Simulation summary

Q: What does r2SCAN+rVV10 give for TlInS2-II?
A: The V/N is 23.8 Å³/atom.
In the lab, it shows a volume of 23.39 Å³/atom (diffraction).

Task: estimate the r2SCANh result for triclinic CuMg23Mo7ReN32 (space group P1).
Answer: V/N 12.7 Å³/atom

Task: estimate the DFT-r2SCAN result for tetragonal BaZnO2 (space group I-42d).
Answer: shear modulus 23 GPa and elastic modulus 65 GPa

Task: estimate the DFT-r2SCAN result for a (10-10)-oriented hexagonal LuBi surface (space group P63/mmc).
Answer: r2SCAN-calculated energy of nondissociative adsorption of NH3 -1.28 eV

Task: estimate the DFT-HSE06 result for orthorhombic Ba2Ta2O7 (space group Cmcm).
Answer: V/N 14.8 Å³/atom

Q: What does DFT-r2SCAN give for rhombohedral ScTi6Ru7 (space group R-3)?
A: The crystal density is 8.41 g/cm^3, the formation energy with respect to competing phases is 4 meV per atom, the energy of cohesion is 6.25 eV/atom and the total DOS at the Fermi energy is 0.23 per eV per atom.

Task: estimate the DFT-r2SCAN result for monoclinic Nb4MoO13 (space group Pm).
Answer: shear modulus 56 GPa and elastic modulus 149 GPa

Q: What does DFT-HSE06 give for orthorhombic VPO4 (space group Cmcm)?
A: The computed band gap E_g is 3.18 eV.

Task: estimate the DFT-r2SCAN result for a (010)-oriented monoclinic WNiPt surface (space group C2/c) (ISPIN = 1).
Answer: surface energy 2.67 J m⁻²

Q: What does DFT-PBEsol give for tetragonal BaTiN2 (space group P4/nmm)?
A: The computed direct gap E_g^dir is 0.75 eV.

Q: What does r2SCAN+rVV10 give for rhombohedral CuZr16Br31 (space group R3m)?
A: The crystal density is 5.61 g/cm^3 and the energy of cohesion is 4.47 eV/atom.

Q: What does r2SCAN+rVV10 give for a (10-1)-oriented triclinic Sr4Cu3Sb4S12 surface (space group P1)?
A: The surface energy is 0.48 J m⁻².

Q: What does DFT-r2SCAN give for Ca4Cu3Ga (space group Pm)?
A: The V/N is 27.5 Å³/atom.

Q: What does a hybrid's calculation of manganese's light (HSE06 ΔSCF on r2SCAN+U's structure, scaled to measurement) give for tetragonal CaCdBe(SO4)F4 (space group I-4m2)?
A: The Mn²⁺ emission energy is 2.64 eV.

Task: estimate the DFT-r2SCAN result for orthorhombic Na3ScV2O8 (space group Pnnm).
Answer: incompressibility 81 GPa

Task: estimate the DFT-r2SCAN result for tetragonal Sr2Gd5As3Te4 (space group I4/mmm).
Answer: magnetic moment 0.00 Bohr magnetons per atom

Q: What does DFT-r2SCAN give for a (110)-oriented monoclinic LiCoSi2O6 surface (space group C2/c) (ISPIN = 1)?
A: The surface energy is 1.25 J m⁻².

Q: What does DFT-r2SCAN give for a (100)-oriented spinel ZnAl2S4 surface (remark: may be polar)?
A: The surface energy is 0.87 J m⁻².

Task: estimate the DFT-r2SCAN result for a (150)-oriented monoclinic ordered Sn0.1Si0.9 surface (space group Cc) (remark: may be polar).
Answer: surface energy 1.50 J m⁻²

Task: estimate the DFT-r2SCAN result for orthorhombic LiV3O4 (space group Cmmm).
Answer: highest magnetic moment on any atom 1.88 Bohr magnetons, saturation magnetization 0.00 T, magnitude of the spin polarisation of the Fermi-level density of states 0.00 % and E(lowest non-FM order) − E(FM) -294 meV per magnetic atom

Task: estimate the DFT-r2SCAN result for interstitial He in tetragonal Rh2HfIn (space group I4/mmm).
Answer: net spin moment change of the simulation cell after inserting one helium atom 0.00 Bohr magnetons

Task: estimate the r2SCAN+rVV10 result for the (100) surface of Mg5Al2Te8 (space group I-4m2).
Answer: surface energy 0.43 J m⁻²

Q: What does r2SCAN+rVV10 give for CdAsSe2Br (space group C2/m)?
A: The magnetic moment is 0.00 Bohr magnetons per atom.

Q: What does DFT-r2SCAN give for a (111)-oriented L12 Ni3Sn surface (space group Pm-3m) (remark: on (111), nearest to Ni)?
A: The r2SCAN energy of H2S fragments coadsorbed on neighboring sites is -2.01 eV.